First-principles data

CsSc20S22 (Pmm2) was studied in PBEsol, where its net magnetic moment μ equals 0.00 μB/atom.

Within r2SCAN+rVV10, a (01-12) slab of LaAlN2 (P3_121) is found to have an E_surf of 1.90 J m⁻².

Within G0W0 with spin-orbit coupling, ordered GeSe0.5S0.5 (R3m) is found to have a theoretical energy gap of 0.58 eV. Experiment gives GeSe0.5S0.5 (alloy, Pnma) a band gap of 1.28 eV (optical absorption).

Within r2SCAN+rVV10, HgAl2SnSe2S4 (P-4) is found to have a volumetric mass density of 4.47 g cm⁻³ and an E_coh of 3.68 eV atom⁻¹.